HSE06 hybrid DFT predicts that Mo2SbS2 (space group P21/m) has a calculated band-gap energy of 0.00 eV.

r2SCAN meta-GGA predicts that tetragonal Y2Au4ZnSi3 (space group P-4m2) has a calculated band-gap energy of 0.00 eV.

HSE06 hybrid DFT gives orthorhombic RbAgZnSe2 (space group Cmme) a calculated band-gap energy of 2.50 eV.

HSE06 hybrid DFT predicts that C8H7IO (space group Cc) has a calculated band-gap energy of 3.78 eV.

HSE06 hybrid DFT predicts that RbEuS2 (space group R-3m) has a calculated band-gap energy of 1.06 eV.

HSE06 hybrid DFT predicts that trigonal Ba6PtTi5O18 (space group P3m1) has a calculated band-gap energy of 3.54 eV.

r2SCAN meta-GGA predicts that trigonal KNaPtH6 (space group P312) has a calculated band-gap energy of 4.31 eV.

r2SCAN+rVV10 predicts that triclinic C22H16CuN10O6 (space group P-1) has a calculated band-gap energy of 1.48 eV.

r2SCAN meta-GGA gives tetragonal YCu2B2C (space group I4/mmm) a calculated band-gap energy of 0.00 eV.

HSE06 hybrid DFT gives tetragonal SrCdBiF (space group P4/nmm) a calculated band-gap energy of 1.02 eV.

HSE06 hybrid DFT gives orthorhombic CsAgNpS3 (space group Cmcm) a calculated band-gap energy of 2.02 eV.

r2SCAN+rVV10 gives tetragonal La4AsS3 (space group I4/mmm) a calculated band-gap energy of 0.00 eV.

HSE06 hybrid DFT gives cubic NiMn5S8 (space group F-43m) a calculated band-gap energy of 0.00 eV.

Experiment gives Ba2ScSbO6 (Fm-3m) a band gap of 4.2 eV (powder, diffuse reflectance). HSE06 hybrid DFT predicts that double perovskite Ba2ScSbO6 has a calculated band-gap energy of 5.35 eV.

HSE06 hybrid DFT predicts that trigonal Ba6N3IBr2 (space group P-3m1) has a calculated band-gap energy of 1.91 eV.

HSE06 hybrid DFT predicts that Ba2SrU3N8 (space group R3m) has a calculated band-gap energy of 2.33 eV.